Simulation summary

We ran HSE06 on orthorhombic perovskite potassium calcium fluoride and found that its theoretical lowest direct bandgap is 8.99 eV. Measurements on it find a band gap of 10.86 eV.
When SnWO4 (P21/c) is calculated with HSE06, the theoretical lowest direct bandgap is 3.43 eV, the theoretical E$_{gap}$ with SO coupling is 3.36 eV, the ρ$_{calc}$ is 6.53 g/cm³ and the energy above the convex hull of competing phases is 14 meV atom⁻¹. As measured, SnWO4 (β, P213) has a band gap of 2.7 eV (approximate). As measured, SnWO4 (β, cubic, P213) has a band gap of 2.6 eV.
We ran HSE06 on GaCuK2As2 (P4_2/m) and found that its theoretical lowest direct bandgap is 2.04 eV.
We ran r2SCAN on TaSb$_{3}$O$_{8}$ (Pc) and found that its theoretical lowest direct bandgap is 3.07 eV.
We ran HSE06 on ThZnAsN (R-3m) and found that its theoretical lowest direct bandgap is 1.00 eV and its theoretical E$_{gap}$ with SO coupling is 0.76 eV.
When BeMoN2 (P63mc) is calculated with r2SCAN, the theoretical lowest direct bandgap is 1.29 eV.
We ran HSE06 on BiSc$_{3}$S$_{6}$ (P2$_{1}$/m) and found that its theoretical lowest direct bandgap is 2.46 eV.
We ran r2SCAN on HgGeSiO$_{5}$ (C2/c) and found that its theoretical lowest direct bandgap is 2.51 eV.
When Si$_{24}$O$_{48}$(O$_{2}$) (R3m) is calculated with HSE06, the theoretical lowest direct bandgap is 5.43 eV.
We ran r²SCAN+U+rVV10 on Ag2MoO4 (Fd-3m) and found that its theoretical lowest direct bandgap is 2.33 eV. Experiment gives it an optical gap of 3.38 eV (the highest of five samples, the lowest being 3.30 eV, at an unstated temperature, by diffuse reflectance, on a powder).
When GeAsS$_{3}$Cl (P-3) is calculated with HSE06+D3, the theoretical lowest direct bandgap is 3.42 eV, the theoretical E$_{gap}$ with SO coupling is 3.36 eV, the ρ$_{calc}$ is 3.15 g/cm³ and the energy above the convex hull of competing phases is 24 meV atom⁻¹.
We ran HSE06 on Sr3(CN2)2Te (Pnnm) and found that its theoretical lowest direct bandgap is 3.17 eV and its ρ$_{calc}$ is 3.73 g/cm³.
We ran HSE06 on TlNbO3 (Fd-3m) and found that its theoretical lowest direct bandgap is 2.03 eV.
We ran HSE06 on Lu$_{3}$Cu$_{5}$In$_{2}$O$_{10}$ (C2/m) and found that its theoretical lowest direct bandgap is 2.90 eV and its theoretical E$_{gap}$ with SO coupling is 2.83 eV.
When In$_{2}$Ti$_{4}$O$_{9}$ (P-1) is calculated with HSE06, the theoretical lowest direct bandgap is 1.93 eV.
We ran HSE06 on MgCdAlSi$_{2}$N$_{5}$ (P2$_{1}$) and found that its theoretical lowest direct bandgap is 4.30 eV, its theoretical E$_{gap}$ with SO coupling is 3.93 eV, its ρ$_{calc}$ is 4.37 g/cm³ and its energy above the convex hull of competing phases is 51 meV atom⁻¹.
We ran HSE06 on ZnBe$_{2}$S$_{3}$ (P3$_{1}$) and found that its theoretical lowest direct bandgap is 4.91 eV.
We ran HSE06 on TiO(OH)2 (P21/c) and found that its theoretical lowest direct bandgap is 5.08 eV.
We ran HSE06 on NiHfS$_{2}$ (P3m1) and found that its theoretical lowest direct bandgap is 1.23 eV and its theoretical E$_{gap}$ with SO coupling is 0.66 eV.
When titanium dioxide (Pmmn) is calculated with HSE06, the theoretical lowest direct bandgap is 4.69 eV. Experiment gives TiO2 (anatase, I41/amd) a smallest direct gap of 3.5 eV.
When Cs$_{2}$MgTiO$_{4}$ (Pca2$_{1}$) is calculated with HSE06, the theoretical lowest direct bandgap is 5.99 eV.
We ran r2SCAN on CsSrDySe$_{3}$ (P2$_{1}$/c) (remark: 4f levels left out) and found that its theoretical lowest direct bandgap is 2.54 eV.
When Pb4Pt3Sn5O24 (P2) is calculated with HSEsol, the theoretical lowest direct bandgap is 1.97 eV, the theoretical E$_{gap}$ with SO coupling is 1.83 eV, the ρ$_{calc}$ is 9.20 g/cm³ and the energy above the convex hull of competing phases is 31 meV atom⁻¹.
When MgGa2Te4 (R-3m) is calculated with HSE06, the theoretical lowest direct bandgap is 0.65 eV and the theoretical E$_{gap}$ with SO coupling is 0.36 eV.
When ZnIn$_{4}$As$_{4}$Te (I-4) is calculated with HSE06, the theoretical lowest direct bandgap is 0.64 eV.
We ran HSE06 on ZrSnO3 (P21/c) and found that its theoretical lowest direct bandgap is 1.95 eV, its theoretical E$_{gap}$ with SO coupling is 1.89 eV, its ρ$_{calc}$ is 6.00 g/cm³ and its energy above the convex hull of competing phases is 35 meV atom⁻¹.
When GeO2 (Cm) is calculated with HSE06, the theoretical lowest direct bandgap is 3.08 eV. Experimentally, GeO2 (rutile, P42/mnm) has a band gap of 4.68 eV (10 K, optical absorption).
We ran HSE06 on HgPdF$_{6}$ (R-3) and found that its theoretical lowest direct bandgap is 3.70 eV.
We ran HSE06 on CdIn$_{3}$SbTe$_{4}$ (Pa-3) and found that its theoretical lowest direct bandgap is 1.19 eV.
We ran HSE06 on Sr$_{2}$Al$_{2}$S$_{5}$ (P4$_{1}$2$_{1}$2) and found that its theoretical lowest direct bandgap is 4.52 eV, its theoretical E$_{gap}$ with SO coupling is 4.42 eV, its ρ$_{calc}$ is 2.75 g/cm³ and its energy above the convex hull of competing phases is 57 meV atom⁻¹.
We ran HSE06 on CaBe4SnO7 (P63mc) and found that its theoretical lowest direct bandgap is 6.50 eV and its theoretical E$_{gap}$ with SO coupling is 6.50 eV.
When Na$_{3}$Ga$_{3}$Te$_{2}$O$_{12}$ (R-3c) is calculated with HSE06, the theoretical lowest direct bandgap is 3.90 eV.